Simulation summary

Task: estimate the DFT-PBEsol result for Y2CS [R3m, No. 160] (remark: doubtful: the gap is so narrow that the bands may be inverted).
Answer: hole effective mass (harmonic mean over directions) 0.195 m_0

Q: What does DFT-r2SCAN give for TiNbAl2 [P4/mmm, No. 123] (1:1 superlattice)?
A: The density of states within about 0.4 eV of the Fermi energy is 0.631 states/eV per atom, the G_VRH is 74.05 GPa, the Young's modulus (Voigt–Reuss–Hill average) is 188.2 GPa, the C11 is 272.7 GPa, the C12 is 51.52 GPa and the C13 is 93.90 GPa.

Task: estimate the WC result for RbAlBiH [R3m, No. 160].
Answer: mean atomic volume 28 Å³ per atom

Task: estimate the DFT (LDA) result for Zr2Ti2IrCu [Pmm2, No. 25] (2:2 superlattice).
Answer: density of states within about 0.4 eV of the Fermi energy 0.856 states/eV per atom

Task: estimate the DFT-r2SCAN result for AgPtCu2 [P2/m, No. 10] (3:3 superlattice).
Answer: density of states within about 0.4 eV of the Fermi energy 0.330 states/eV per atom

Q: What does mBEEF give for PdCuIn2Bi [P3m1, No. 156]?
A: The density of states within about 0.4 eV of the Fermi energy is 0.382 states/eV per atom.

Task: estimate the rVV10 result for MgZrNi4 [F-43m, No. 216].
Answer: mean atomic volume 14 Å³ per atom

Q: What does DFT (LDA) give for Ti2SnC MAX phase?
A: The calculated band gap is 0.0 eV.

Q: What does DFT-HSE06 give for tetragonal scheelite BiVO4?
A: The onset energy of strong light absorption (abs. coeff. 10/μm) is 3.365 eV, the R at 589 nm is 19.73 %, the n(589 nm) is 2.599, the imaginary part of the refractive index at 589 nm is 0.000, the n(193 nm) is 2.628 and the imaginary part of the refractive index at 193 nm is 1.321.
In experiments on BiVO4 (phase not stated), the refractive index is 2.45 (single crystal, at 670 nm, mean refractive index).

Q: What does MS2 give for Zr2CuAsP [P3m1, No. 156] (2:2 superlattice)?
A: The density of states within about 0.4 eV of the Fermi energy is 0.419 states/eV per atom.

Q: What does DFT-r2SCAN give for Sc2CoNiZn2 [Pmma, No. 51] (2:2 superlattice)?
A: The mass density is 6.346 g cm⁻³, the average nearest-neighbour interatomic distance is 2.598 Å, the lattice constant a is 5.011 Å, the cell parameter along the b axis is 5.126 Å, the c-axis length is 13.78 Å and the average distance from Co to its 12 nearest neighbors is 2.705 Å.

Q: What does PET-OMat-S (machine-learned potential) give for UCuP2 [P4/nmm, No. 129]?
A: The ΔE_f is -0.6 eV atom⁻¹.

Q: What does DFT-r2SCAN give for Ag2AlGaO4 [P-3m1, No. 164] (3:3 superlattice)?
A: The electron band mass is 0.60 m_0.

Q: What does SCAN give for Pd4AgAuSn2 [P4/mmm, No. 123] (1:1 superlattice)?
A: The density of states within about 0.4 eV of the Fermi energy is 0.359 states/eV per atom.

Task: estimate the PET-OMAD-S+D3(BJ) (machine-learned potential) result for SiGeS4 [P-3m1] (1 + 1 superlattice).
Answer: bulk modulus B_0 55 GPa

Q: What does DFT-r2SCAN give for BaPtGaSnGe [Amm2, No. 38] (2:2 superlattice)?
A: The density of states within about 0.4 eV of the Fermi energy is 0.343 states/eV per atom.

Task: estimate the DFT-HSE06 result for Cs3CuAgI [P4/mmm, No. 123] (1:1 superlattice) (remark: doubtful: the gap is so narrow that the bands may be crossed or inverted).
Answer: calculated band gap 0.1 eV

Q: What does DFT (LDA) give for MnCo3 [P4/mmm, No. 123]?
A: The net magnetization is 1.9 μ_B/atom.
In the lab, Co0.75Mn0.25 (alloy, Fm-3m) shows a saturation moment per atom of 0.5 μB (magnetisation).

Q: What does SG4 give for Mo2W2Ir2PtAg [Pm, No. 6] (2:2 superlattice)?
A: The calculated band gap is 0.0 eV.

Q: What does OFR2 give for tetragonal BiOBr [P4/nmm] (remark: doubtful: it includes the strain energy of another functional's geometry)?
A: The ΔE_f is -1.3 eV atom⁻¹.
Experiment gives BiOBr (P4/nmm) a formation enthalpy of -297 kJ/mol.

Task: estimate the DFT-r2SCAN result for CaRu2SiGe [I4mm, No. 107].
Answer: density of states within about 0.4 eV of the Fermi energy 0.411 states/eV per atom

Task: estimate the DFT-PBEsol result for Rb2CuP [Cmcm].
Answer: ΔE_f -0.3 eV atom⁻¹

Task: estimate the DFT-r2SCAN result for TiWMn [I4mm, No. 107].
Answer: ΔE_f 0.0 eV atom⁻¹

Q: What does OFR2 give for TaNbCo8Cu2 [P-4m2, No. 115] (1:1 superlattice)?
A: The calculated band gap is 0.0 eV.